According to LDA, NaCuSe (P4/nmm) has an average volume per atom of 17.5 Å3/atom. In experiments on NaCuSe (P4/nmm), the volume is 19.11 Å³/atom (diffraction).

At the PET-OMat-S (machine-learned potential) level, In8SeSTe6 (Cmm2) (-1.5% uniaxial strain along [010]) shows an E_strain of 0.692 meV atom⁻¹ and a longitudinal stress in uniaxial tension (+) or compression (−) of -0.455 GPa.

At the PET-OMat-S (machine-learned potential) level, δ-niobium nitride shows a G_H of 67.19 GPa, a Hill-averaged Young's modulus of 186.0 GPa, a C11 of 543.3 GPa, a C12 of 130.2 GPa, a C44 of 24.12 GPa and a VRH Poisson's ratio of 0.384. Measurements on NbN (Fm-3m) find a shear modulus of 165 GPa (Voigt average of elastic constants measured by neutron scattering), a Young's modulus of 400 GPa (sound velocity), a C11 of 608 GPa (295 K, neutron scattering), a C12 of 134 GPa (295 K, neutron scattering), a C44 of 117 GPa (295 K, neutron scattering) and a Poisson's ratio of 0.26 (sound velocity).

At the HSEsol level, ScAlN2 (C2/m) shows a computed bandgap of 1.83 eV.

According to LDA, Ni2Pt (Cmmm) (remark: doubtful) has a magnetic moment of 0.42 Bohr magnetons per atom.

According to PBE+D3(BJ), HfSSe (P2/m) has an average volume per atom of 23.0 Å3/atom.

At the MACE-MPA-0 (machine-learned potential) level, NiCd (P-6m2) shows a heat of formation of 0.20 eV atom⁻¹.

According to PBEsol, Ti3PdSi4 (Pm) (-2% biaxial strain in the (001) plane) has a density of states within about 0.2 eV of the Fermi energy of 0.669 states/eV per atom, an E_strain of 6.794 meV atom⁻¹ and an avg. in-plane stress (+ = tension) of -3.716 GPa.

According to PET-OMat-S (machine-learned potential), AlW3C2 (P6_3/mmc) (remark: without LO-TO splitting) has a highest-frequency Γ mode without LO–TO splitting of 640 1/cm.

At the GFN1-xTB (tight binding) level, MoW3Se8 (P-6m2) (under biaxial strain of +1% in the (0001) plane, other dimensions fixed) shows an effective mass of electrons of 1.01 m_0.

According to PBE, NbMoAl6 (P-6m2) has an average volume per atom of 15.7 Å3/atom.

According to PBEsol, B1 barium selenide (biaxial ε_∥ = +0.75%, (001) plane) has a density ρ of 4.982 g/cm3, a nearest-neighbor distance averaged over all atoms of 3.283 Å, a d_min(Se–first shell) of 3.283 Å, a distance from selenium to the furthest atom in its first coordination sphere of 3.314 Å and a perpendicular strain ε_⊥ along the (001) normal of -0.207 %. Experimentally, unstrained BaSe (B1, Fm-3m) has a density of 5.02 g/cm³.

According to PET-OMat-S+D3(BJ) (machine-learned potential), MoW2Si6 (C222) (at 5 GPa) has an average volume per atom of 12.9 Å3/atom.

According to HSE03, AlInSc3N5 (Cm) has a computed bandgap of 1.82 eV.

At the PBEsol level, TiNb (Pmmn) shows an average volume per atom of 17.2 Å3/atom.

At the PBEsol level, a two-dimensional (2D) nanosheet of MnSb2F12 (in-plane uniaxial ε = +1.5%, ⊥ shortest lattice translation) shows a computed bandgap of 1.74 eV.

According to PBEsol0, GaAs (P63mc) (on the lattice of InAs) has a computed bandgap of 0.51 eV. As measured, unstrained GaAs (zincblende, F-43m) has a band gap of 1.42 eV (298 K).

According to LDA, InPS4 (I-4) has an average volume per atom of 22.6 Å3/atom. Experimentally, InPS4 (I-4) has a volume of 23.87 Å³/atom (diffraction).

According to LDA, CoSbO4 (I-4m2) (under biaxial strain of +1.6% in the (100) plane, other dimensions fixed) (remark: doubtful) has a magnetic moment of 0.14 Bohr magnetons per atom.

At the PBE level, SnGe5N8 (F-43m) (uniaxial [001] strain of +0.8%) shows an effective mass of electrons of 0.14 m_0.

At the PBE level, strontium zirconate (Cm) (with the lattice vectors of CaZrO3) shows a computed min. direct gap of 3.282 eV.

According to GFN1-xTB (tight binding), wurtzite InN (P63mc) (+3% uniaxial strain along [0001]) has an average volume per atom of 17.6 Å3/atom. When unstrained InN (P63mc) is measured, the volume is 15.39 Å³/atom (diffraction).

At the PET-OMat-S (machine-learned potential) level, Ag2Li4BiSb (P4/nmm) (+1% uniaxial strain along [100]) shows an E_strain of 0.279 meV atom⁻¹ and a longitudinal stress in uniaxial tension (+) or compression (−) of 0.475 GPa.

According to HSE06@PBE, HfZrN2O (Cm) (+4.5% biaxial strain in the (010) plane, other dimensions held) has a computed min. direct gap of 3.272 eV.